First-principles data

In experiments on unstrained V9O17 (P-1), the volume is 9.96 Å³/atom (diffraction). Calculations on V9O17 (space group P-1) (+1.5% biaxial strain in the (001) plane) with SevenNet-l3i5 (machine-learned potential) yield a cell volume per atom of 10.7 A^3/atom.

With MS1, we obtain for orthorhombic In₂B₂PAsSb₂ (space group Amm2, orthorhombic) a cell volume per atom of 22.3 A^3/atom.

In experiments on unstrained NbTe4 (P4/mcc), the volume is 27.67 Å³/atom (diffraction). Calculations on tetragonal niobium tetratelluride (NbTe₄) (space group P4/mcc, tetragonal) (ε_[001] = +2.25%, uniaxial) with r2SCAN meta-GGA yield a cell volume per atom of 30.7 A^3/atom.

In experiments on InTe (Fm-3m) at ambient pressure, the volume is 29.22 Å³/atom (diffraction). With PET-OMAD-S (machine-learned potential), we obtain for cubic indium monotelluride (InTe) (space group Pm3̄m, cubic) (pressure: 6 GPa) a cell volume per atom of 24.5 A^3/atom.